First-principles data

Task: estimate the a thermal average over PBEsol's bands (fitted to HSE06's, with spin-orbit coupling) result for Rb2PtSe2 (space group Immm, no. 71) (carriers: holes).
Answer: hole conductivity effective mass (HSE06 bands) 1.443 m0

Q: What does r2SCAN+rVV10 give for Th2Sb2AsS (space group Pmma, no. 51)?
A: The atomic volume is 25.7 Å³/atom.

Task: estimate the phonons alone in PBEsol, at 300 K result for La3GaN (space group R-3c).
Answer: electron mean free path at 300 K 3.5 nm

Task: estimate the r2SCAN+rVV10 result for Rb2HfSe3 (space group C2/m, no. 12).
Answer: heat of formation -1.49 eV atom⁻¹

Task: estimate the r²SCAN result for KBa4Zn2Al3Sb (space group P-6m2, no. 187).
Answer: calculated band gap 0.00 eV

Task: estimate the HSE06 result for GaAlO3 (space group R-3c, no. 167).
Answer: calculated direct band gap 4.79 eV, crystal density 4.95 g/cm3 and E_hull (compound itself excluded from the hull) 255 meV per atom
Experiment gives GaAlO3 (alloy, R-3c) a band gap of 6.45 eV (film, XPS energy-loss onset).

Q: What does r²SCAN give for CuZr2Te4 (space group Fd-3m)?
A: The RMS Fermi velocity vF,rms is 3.85 10⁵ m/s.

Task: estimate the LDA result for TlTeO2F (space group Cm, no. 8).
Answer: crystal density 7.46 g/cm3

Task: estimate the r²SCAN result for RbAg2HS2 (space group I4mm, no. 107).
Answer: atomic volume 21.3 Å³/atom

Task: estimate the HSE06 result for ZnBeS2 (space group I-42d, no. 122).
Answer: calculated band gap 4.15 eV

Q: What does r2SCAN+rVV10 give for HfSnO3 (space group R-3, no. 148)?
A: The magnetization M is 0.00 Bohr magnetons per atom.

Task: estimate the r2SCAN+rVV10 result for SnCl3 (space group R3).
Answer: maximum zone-center phonon frequency (no LO–TO splitting) 315 1/cm, Raman efficiency of the most intense line between 150 and 450 cm⁻¹ 264.4 10⁻⁹ per cm and steradian, combined scattering efficiency of all Raman peaks from 150 to 450 cm⁻¹ (longitudinal optical phonons omitted) 752.9 10⁻⁹ per cm and steradian and area of the strongest Raman peak at 150–450 cm⁻¹ normalized to the total area above 50 cm⁻¹ (LO phonons omitted) 24 %

Task: estimate the HSE06 result for Rb2LiRhH6 (space group P-3m1, no. 164).
Answer: calculated band gap 4.74 eV

Task: estimate the HSE06 result for strontium metavanadate (SrV2O6) (space group C2/m, no. 12).
Answer: calculated band gap 4.57 eV

Task: estimate the r²SCAN result for Lu2NiSn6 (space group Cmmm, no. 65).
Answer: atomic volume 23.5 Å³/atom
Experiment gives it a volume of 23.24 Å³/atom (diffraction).

Q: What does DD-r2SCANH with spin-orbit coupling give for Sr2(TeO3)Br2 (space group P1, no. 1)?
A: The lowest direct band-to-band transition energy minus band gap in DD-r2SCANH is 0.11 eV.